Formula & Space group & Case & Theory & Remark & Atomic volume [Å³ per atom] & measured \\
\hline
LiSrAs & P63/mmc & - & r²SCAN & - & 23.7 & LiSrAs (Pnma): volume = 23.13 Å³/atom (295 K, diffraction) \\
In2Ag2MgLa & P-3m1, No. 164 & - & SG4 & - & 22.9 & - \\
RhRuLaAs2 & I-4m2, No. 119 & - & vdW-DF2 & - & 21.4 & - \\
ordered Sn0.25Ge1.75C & P3m1, No. 156 & - & r²SCAN & - & 16.0 & - \\
rocksalt-derived NbMg2N3 & C2/m, No. 12 & - & r2SCAN+D3(BJ)-ATM & - & 10.3 & - \\
NiFeMn2 & Pmm2, No. 25 & pressure: 4 GPa & PBEsol & - & 10.0 & - \\
RbNa2P & Pmmn & - & PBEsol+D3(BJ) & - & 27.2 & - \\
NbTaSi2C4 & P3m1, No. 156 & biaxially strained by -3% in the (10-10) plane & PBEsol & - & 11.7 & - \\
Ti3SSe3Te2 & P3m1, No. 156 & - & rVV10 & - & 24.0 & - \\
AuPt7 & Fm-3m, No. 225 & - & PET-OMat-S (machine-learned potential) & - & 15.8 & - \\
Y2S2Te & P-3m1, No. 164 & - & r²SCAN & - & 26.6 & - \\
InAsO4 & Cmcm, No. 63 & - & r²SCAN & - & 13.2 & - \\
ordered Zr0.5Ti0.5 & P-6m2, No. 187 & 3/3 SL & EAM (force field) & - & 20.6 & - \\
ordered AlAs0.2Sb0.8 & I-4, No. 82 & pressure: 0.5 GPa & r²SCAN & - & 27.8 & - \\
ordered Zn0.8Hg0.2S & R3m, No. 160 & - & r²SCAN & - & 20.7 & - \\
TiZrHfTeS5 & P1, No. 1 & - & r2SCAN+D3(BJ) & - & 23.3 & - \\
PdPbF6 & R-3 & -1% biaxial strain in the (0001) plane & PBEsol & doubtful: two programs disagree under PBEsol & 16.0 & - \\
ZrMg6Te8 & Fm-3m, No. 225 & - & PBEsol & - & 27.2 & - \\
Cd2ZnC3N6 & C2/m, No. 12 & biaxially strained by +1% in the (010) plane & optB88-vdW & - & 12.8 & - \\
GaCd2AgTe4 & I-42m, No. 121 & biaxially strained by +1% in the (001) plane & HSE06 & - & 33.3 & - \\
Ru2NiAl2 & I4mm & - & PET-OMat-S (machine-learned potential) & - & 13.1 & - \\
Al3RhTa2 & P63/mmc, No. 194 & - & SevenNet-l3i5 (machine-learned potential) & - & 15.6 & - \\
Sc4LaBi3O12 & P1 & - & MACE-MPA-0 (machine-learned potential) & - & 14.2 & - \\
Mn2La2O3S2 & I4/mmm, No. 139 & - & r²SCAN & - & 16.9 & - \\